Calculated properties

silver tetrachlorogallate (space group No. 82) / HSEsol / volume per atom 29 Å³/atom
LuO6Sr2W (space group No. 12) / AM05 / volume per atom 14 Å³/atom
Ba2Se3 (space group Cmc21) / WC / volume per atom 32 Å³/atom
Pb2S3SeSn2 (space group No. 6) / SOGGA / volume per atom 25 Å³/atom
Y4Au3Li (space group P4/mmm) / PET-OMat-S (machine-learned potential) / volume per atom 24 Å³/atom
InSb2Te (space group No. 2) / DFT (PBEsol) / volume per atom 29 Å³/atom
RuV3 (space group No. 63) / mBEEF / volume per atom 13 Å³/atom
Ca2Ge3Ru4SiSr2 (space group No. 107) / r2SCAN+SOC / volume per atom 22 Å³/atom
fluorite-type nickel disilicide / HSE06 hybrid DFT / volume per atom 13 Å³/atom; vs expt.: volume 13.17 Å³/atom (diffraction)
MgSe2TeZn2 (space group No. 8) / HISS / volume per atom 26 Å³/atom
pyrochlore-type indium pyrosilicate / r2SCAN+rVV10 / volume per atom 9 Å³/atom; vs expt.: In2Si2O7 (C2/m): volume 11.89 Å³/atom (300 K, diffraction)
Ba4C2CuNaO10 (space group No. 121), at 12 GPa / r2SCAN meta-GGA / volume per atom 13 Å³/atom
Li5PS (space group No. 123), +1.6% uniaxial strain along [001] / rev-vdW-DF2 / volume per atom 14 Å³/atom
CN5Nb4Ti2 (space group No. 156) / HSE06 hybrid DFT / volume per atom 10 Å³/atom
bcc elemental sodium, -1.5% biaxial strain in the (111) plane / DFT (PBEsol) (remark: doubtful: the k-mesh, or the interpolation on it, may be too coarse) / volume per atom 36 Å³/atom; vs expt.: unstrained Na (Im-3m): volume 37.71 Å³/atom (5 K, diffraction)
Al5N4Sb (space group No. 119) / DFT-LDA / volume per atom 13 Å³/atom
InO2Sc (space group No. 12) / MACE-MPA-0 (machine-learned potential) / volume per atom 16 Å³/atom
Zr4Si2CN (space group P-3m1) / r2SCAN-L / volume per atom 16 Å³/atom
Cu2In (space group No. 15) / HSE12s / volume per atom 15 Å³/atom
HfP6Sc3Zr2 (space group No. 12) / DFT (PBEsol) / volume per atom 18 Å³/atom
Cs4Li4SeTe3 (space group No. 107) / DFT (PBEsol) / volume per atom 32 Å³/atom
GeMg2Se4 (space group No. 227), at 1.5 GPa / PBE0 / volume per atom 22 Å³/atom
HgMn3Te4 (space group No. 1), +3% uniaxial strain along [010] / r2SCAN meta-GGA / volume per atom 33 Å³/atom
indium orthoniobate (space group No. 119) / MACE-MPA-0+D3(BJ) (machine-learned potential) / volume per atom 14 Å³/atom; vs expt.: InNbO4 (P2/c): volume 11.96 Å³/atom (diffraction)
GaMoNbSc (space group No. 99), +0.5% biaxial strain in the (110) plane / optB88-vdW / volume per atom 18 Å³/atom
magnesium carbodiimide (space group No. 166), +3% uniaxial strain along [0001] / PET-MAD-S 1.6 (machine-learned potential) / volume per atom 11 Å³/atom
α-cadmium diphosphide, +2.4% biaxial strain in the (001) plane / DFT (PBEsol) / volume per atom 23 Å³/atom; vs expt.: unstrained CdP2 (Pna21): volume 23.07 Å³/atom (diffraction)
MgAl2HfO6 (space group R3) / r2SCAN meta-GGA / volume per atom 10 Å³/atom
HfS3Se3Sn2 (space group No. 146) / rVV10 / volume per atom 25 Å³/atom
CoPt3 (space group No. 12) / DFT (PBEsol) / volume per atom 14 Å³/atom; vs expt.: CoPt3 (Pm-3m): volume 14.06 Å³/atom (diffraction)
CaIn2As2 (space group R-3m) / WC / volume per atom 27 Å³/atom
Na2LiInBr2Cl4 (space group P1), -0.8% uniaxial strain along [100] / DFT-LDA / volume per atom 24 Å³/atom